Calculated properties

Calculations on BaSnO3 in Pm-3m (on the lattice of BaPbO3) with MACE-MPA-0 (machine-learned potential) yield a shear modulus (Hill average) of 58.54 GPa, a Young's modulus (Hill average) of 134.6 GPa, an elastic constant C11 of 127.2 GPa, an elastic constant C12 of 32.58 GPa, an elastic constant C44 of 67.52 GPa and a Poisson's ratio (Hill average) of 0.150. In the lab, unstrained BaSnO3 (Pm-3m) shows a shear modulus of 99.9 GPa (ceramic, 298 K, 95% dense). In the lab, unstrained BaSnO3 (cubic, Pm-3m) shows a Young's modulus of 244 GPa (ceramic) and a Poisson's ratio of 0.22 (ceramic).

With r2SCAN+rVV10, we obtain for rock-salt CdS (started as Pmmn) a calculated band gap of 0.72 eV. In experiments on CdS (wurtzite, P63mc), the band gap is 2.53 eV (300 K).

With PET-OMat-S (machine-learned potential), we obtain for InSb-I a volume of 36.5 Å³/atom. Measurements on it find a volume of 33.98 Å³/atom (diffraction).

With r2SCAN meta-GGA, we obtain for hexagonal Ba4Ta2O9 in P63/m (-2.4% biaxial strain in the (0001) plane) a volume of 17.3 Å³/atom. Experiment gives unstrained Ba4Ta2O9 (P63/m) a volume of 17.83 Å³/atom (diffraction).

With GFN1-xTB (tight binding), we obtain for orthorhombic Mo3ReS8 in Imm2 (+1.8% shear strain between [001] and [010]) a calculated band gap of 0.00 eV.

With PET-OMAD-S (machine-learned potential), we obtain for trigonal GaAlP2 in P3m1 a volume of 20.3 Å³/atom.

Calculations on rhombohedral TlBiSe2 in R-3m with LAK yield a hole mass (harmonic mean over directions) of 0.293 m_e.

With rSCAN, we obtain for monoclinic Ga6AsSb5 in Cm (remark: doubtful: the gap is so narrow that the bands may be crossed or inverted) a calculated band gap of 0.11 eV.